First-principles data

When Ge2Pd5Sr [Immm, no. 71] (ε_biax = +3.6% in the (001) plane, all other strains zero) is calculated with DFT (r2SCAN), the theoretical band gap is 0.0 eV.
We ran DFT (r2SCAN) on RbPaF6 [Cmme] and found that its theoretical smallest direct gap is 4.619 eV.
When AuLi2 [Pnma] is calculated with hybrid DFT (HSE06) (remark: doubtful: it includes the strain energy of another functional's geometry), the formation energy is -0.4 eV/atom.
We ran DFT (r2SCAN) on Na2O4Pd3 [Immm, no. 71] and found that its volume is 12 Å³/atom.
We ran SevenNet-0 (machine-learned potential) on HfRh3Zr2 [Immm, no. 71] ((001) biaxial strain, ε = -0.5%) and found that its volume is 18 Å³/atom.
We ran DFT (r2SCAN) on Al6CuRu2 [C2/m, no. 12] (C2/m site ordering) and found that its density of states within about 0.4 eV of the Fermi level is 0.446 states/eV per atom and its energy relative to the Immm order is -0.940 meV/atom.
When vacancy-ordered double perovskite Cs2PtCl6 [Fm-3m] is calculated with DFT (PBEsol) (remark: without LO-TO splitting), the highest zone-center phonon is 334 cm-1. Measurements on it find a highest zone-centre phonon of 338.9 cm⁻¹ (low-temperature Raman).
When AlGa2Te4 [Fmm2, no. 42] is calculated with PET-OMat-S (machine-learned potential), the volume is 33 Å³/atom.
When Ca2Sc2O5 [Pbam] (at 6 GPa) is calculated with hybrid DFT (HSE06), the theoretical band gap is 5.0 eV.
When ErNiO2 [R-3m] is calculated with MACE-MPA-0 (machine-learned potential) (remark: not the ground state; without LO-TO splitting), the highest zone-center phonon is 591 cm-1.
We ran DFT (r2SCAN) on Cd2SeTe [P4/nmm, no. 129] ([100] axis strained uniaxially by -1.5%) and found that its volume is 26 Å³/atom.
We ran DFT-LDA on CV2 [P-3m1, no. 164] ((11-20) biaxial strain, ε = -1%) and found that its volume is 10 Å³/atom. Measurements on unstrained CV2 (Pbcn) find a volume of 10.99 Å³/atom (diffraction).
We ran HSE06+D3 on C18H12F4 [P-1] (-2% uniaxial strain along [010]) and found that its theoretical smallest direct gap is 2.397 eV, its energy relative to the unstrained cell is -0.117 meV/atom and its uniaxial stress, positive in tension is 0.047 GPa.
We ran DFT (PBEsol) on C2NiO4 [P21/c, no. 14] and found that its electron effective mass is 1.77 m_e.
We ran DFT (r2SCAN) on CaCl6Mn [R-3, no. 148] and found that its shear modulus (Hill average) is 14.65 GPa, its Young's modulus (Hill average) is 37.12 GPa, its elastic constant C11 is 43.71 GPa, its elastic constant C12 is 11.24 GPa, its elastic constant C13 is 20.34 GPa and its elastic constant C33 is 51.19 GPa.
We ran HSEsol on CoMoRu3Ti3 [P4mm, no. 99] (remark: doubtful) and found that its volume is 14 Å³/atom.